First-principles data

Hg2P2Se6 (R-3)
functional: HSE06+D3
computed direct band gap: 1.70 eV
computed band gap with SOC: 1.62 eV
volumetric mass density: 6.51 g/cm^3
decomposition energy ΔEd (compound minus competing phases): -33 meV atom⁻¹
measured: Hg2P2Se6 (monoclinic, C2/c): density 6.05 g/cm³ (directly measured, not X-ray)

SnCsBrCl2 (P2_1/c, #14)
functional: hybrid DFT (HSE06)
computed direct band gap: 2.89 eV
computed band gap with SOC: 2.84 eV
measured: SnCsBrCl2 (alloy, Pm-3m): band gap 2.42 eV (diffuse reflectance)

BiCa6AsN2 (Fm-3m, #225)
functional: hybrid DFT (HSE06)
computed direct band gap: 1.28 eV

α-HgI2 (P42/nmc)
functional: HSE06+D3
computed direct band gap: 2.05 eV
volumetric mass density: 6.52 g/cm^3
decomposition energy ΔEd (compound minus competing phases): -74 meV atom⁻¹
measured: band gap 2.13 eV (tetragonal, 300 K, direct), density 6.3 g/cm³ (α (red, tetragonal))

Ca2AgReO6 (P21/c)
functional: DFT (r2SCAN)
computed direct band gap: 1.32 eV

antimony sesquioxide (Pnma, #62)
functional: HSE06+D3
computed direct band gap: 3.95 eV
volumetric mass density: 5.83 g/cm^3
decomposition energy ΔEd (compound minus competing phases): 21 meV atom⁻¹
measured: Sb2O3 (orthorhombic, Pccn): optical gap 3.3 eV; Sb2O3 (phase not stated): density 5.7 g/cm³ (powder, relative density of pigment)

barium lithium fluoride (Pm-3m, #221)
functional: hybrid DFT (HSE06)
computed direct band gap: 8.78 eV
measured: optical gap 10.08 eV (single crystal, VUV absorption edge)

CuCsF4 (I4/mcm, #140)
functional: r2SCAN+rVV10
computed direct band gap: 2.07 eV

MoRb2O3F2 (Pm, #6)
functional: hybrid DFT (HSE06)
computed direct band gap: 5.19 eV

lithium metaborate (P4_12_12, #92)
functional: hybrid DFT (HSE06)
computed direct band gap: 9.64 eV
measured: LiBO2 (P21/c): optical gap 7.56 eV (vacuum-UV transmission cutoff)

PdNaRbO2 (P2_1/m, #11)
functional: hybrid DFT (HSE06)
computed direct band gap: 3.58 eV

Zn2Li2SiTe5 (C2, #5)
functional: hybrid DFT (HSE06)
computed direct band gap: 2.46 eV